{"compound": "Hg₃Se₂Br₂", "space_group": "C2/m", "system": "using the r2SCAN-rVV10 relaxed structure", "measured": "band gap 2.22 eV (direct)", "method": "PBEsol-1/2", "theoretical min. direct gap [eV]": 2.48}
{"compound": "Mg3Al2Si3O12", "space_group": "Ia-3d", "measured": "shear modulus 90 GPa (garnet, 298 K), Poisson's ratio 0.27 (pyrope, 298 K), C11 296 GPa (pyrope, single crystal, 298 K, adiabatic), C12 111.1 GPa (single crystal, Brillouin spectroscopy)", "method": "HSE", "G (polycrystalline average) [GPa]": 90.1, "isotropic modulus of elasticity E [GPa]": 230, "isotropic Poisson's ratio": 0.277, "C11 [GPa]": 295, "C12 [GPa]": 111, "C13 [GPa]": 111}
{"compound": "chalcopyrite CuGaSe₂", "measured": "a = 5.612 Å (chalcopyrite)", "method": "GGA-PBE", "unit-cell parameter a [angstrom]": 5.672, "c-axis length [angstrom]": 11.260}
{"compound": "Rb₂AgVS₄", "space_group": "Fddd", "measured": "volume 28.16 Å³/atom (diffraction)", "method": "BEEF-vdW", "volume [Å^3/atom]": 30}
{"compound": "CuB₂O₄", "space_group": "I-42d", "measured": "volume 8.82 Å³/atom (diffraction)", "method": "GGA-PBEsol", "volume [Å^3/atom]": 9}
{"compound": "TiBr₄", "space_group": "Pa-3", "measured": "a = 11.272 Å (cubic)", "method": "r²SCAN-L", "unit-cell parameter a [angstrom]": 11.366}
{"compound": "KF", "space_group": "Fm-3m", "measured": "zone-centre TO phonon 191 cm⁻¹ (table mostly at 300 K)", "method": "r²SCAN+D3", "TO phonon frequency at Γ [cm⁻¹]": 203}
{"compound": "sylvanite AgAuTe₄", "measured": "volume 27.76 Å³/atom (diffraction)", "method": "BEEF-vdW", "volume [Å^3/atom]": 31}